Calculated properties

formula, space group, system, expt., functional, result
LiYO2, I41/amd, on the lattice of LiInO2, -, DFT-PBEsol, lowest optical phonon at the zone centre (negative if imaginary) 80.67 cm⁻¹; mean electronic relative permittivity 4.022; long-wavelength refractive index (mean over directions) 2.006; birefringence (extraordinary less ordinary index) -0.005
Zn4SnS6, Cc, -, -, DFT-PBE, electron effective mass 0.25 m_e
cubic SrZrO3, Pm-3m, -, SrZrO3 (Pnma): volume = 13.79 Å³/atom (diffraction), DFT-PBEsol, volume 14.1 Å³/atom
CuNi2O3, C2/m, -2.4% uniaxial strain along [001], -, DFT-PBEsol, magnetic moment 0.06 μB/atom
ordered ZnS0.8Se0.2, I-4m2, -2.4% biaxial strain in the (001) plane, -, DFT-r2SCAN, volume 19.7 Å³/atom
ZnSiO3, Imm2, -, ZnSiO3 (C2/c): volume = 11.05 Å³/atom (diffraction), PET-OMat-S (machine-learned potential), volume 9.0 Å³/atom
MnFe2Pd3Ni6, Pmm2, -, -, DFT-PBE, magnetic moment 1.20 μB/atom
Y5GaN6, P-6m2, -, -, DFT-r2SCAN, density 5.075 g/cm³; mean distance to the nearest neighbour 2.255 Å; lattice constant a 3.968 Å; lattice constant c 14.36 Å; mean distance from the Y site to its 4 nearest neighbours 2.310 Å
ordered MoSe1.5Te0.5, P3m1, "+1% uniaxial strain along [11-20], other dimensions held", "MoSe1.5Te0.5 (alloy, P63/mmc): optical gap = 1.42 eV (1 layer, photoluminescence peak)", vdW-DF-C09, calculated band gap 0.59 eV
Cs2PbSnBr6, P4/mmm, -2.4% biaxial strain in the (110) plane, -, DFT-PBE, strain normal to the (110) plane 2.242 %
ordered Mg0.25Zn0.75Se, P3m1, +4.5% biaxial strain in the (0001) plane, -, DFT-PBE, volume 25.8 Å³/atom
Rh2Ni3Al10, P4/mmm, "+4.5% biaxial strain in the (001) plane, other dimensions held", -, revPBE, density of states within about 0.4 eV of the Fermi level 0.428 states/eV per atom
MgCdZnO3, P21, +1.5% biaxial strain in the (001) plane, -, DFT-r2SCAN, electron effective mass 0.25 m_e
Ba3ZrTi2O9, P4/mmm, +1% biaxial strain in the (001) plane, -, rigid-ion Morse (force field), volume 13.7 Å³/atom
TaVMoO8, P1, P1 order with 80% unlike pairs, -, DFT-PBEsol, energy relative to the Cm order 2.687 meV/atom
InGaAsSb, Pmm2, -, -, PET-OMat-S (machine-learned potential), formation energy -0.17 eV/atom